At the r2SCAN meta-GGA level, CdZnSc4O8 (F-43m) (+4.5% shear strain between [110] and [001]) shows a me* of 0.41 m_0.
According to GGA-PBEsol, Pb2SnSeTe2 (Cm) has a heat of formation of -0.38 eV/atom.
At the Tersoff (force field) level, wurtzite SiGe (P63mc) (-2.25% uniaxial strain along [1-100]) (remark: without LO-TO splitting) shows an ω_max(Γ) of 461 cm-1. Measurements on Si0.5Ge0.5 (diamond-type random alloy, Fd-3m) find a highest zone-centre phonon of 490 cm⁻¹ (film, 300 K, Raman scattering).
At the AM05 level, clausthalite (PbSe) shows a volume per atom of 28.7 A^3/atom. Measurements on PbSe (Fm-3m) find a volume of 28.45 Å³/atom (120 K, diffraction).
At the GGA-PBE level, AuAg₉In₂ (Cmmm, #65) (under an applied pressure of 3 GPa) shows a volume per atom of 18.0 A^3/atom.
According to PET-OMAD-S (machine-learned potential), MoRe (Cmm2) (at 6 GPa) has a volume per atom of 14.7 A^3/atom.
At the GGA-PBEsol level, V₂O₃ (R3̄m, #166) ((0001) plane strained biaxially by +1.6%, remaining dimensions unchanged) shows an electronic density of states near the Fermi level (within about 0.2 eV) of 0.448 states/eV per atom, a strain energy per atom of 11.52 meV per atom and a mean in-plane stress (negative in compression) of 6.269 GPa.
According to DFT-LDA, ordered Hg₀.₅Zn₀.₅S (P3m1, #156) has a volume per atom of 21.6 A^3/atom.
According to revPBE+D3(BJ), SrSbSe₂F (P4/nmm, #129) (under biaxial strain of -2.4% in the (001) plane) has a strain energy per atom of 11.02 meV per atom and a mean in-plane stress (negative in compression) of -3.230 GPa.
According to GGA-PBE, β1-NiZn (under biaxial strain of +1% in the (001) plane) has a theoretical energy band gap of 0.00 eV.
According to GGA-PBEsol, SrAgSF (P4/nmm) (-2.4% uniaxial strain along [001]) has an average Poisson strain of 0.758 %.
According to WC, ordered Hf₀.₅Zr₀.₅O₂ (P4̄m2, #115) (under biaxial strain of +1% in the (001) plane) has a strain energy per atom of 3.737 meV per atom and a mean in-plane stress (negative in compression) of 5.679 GPa.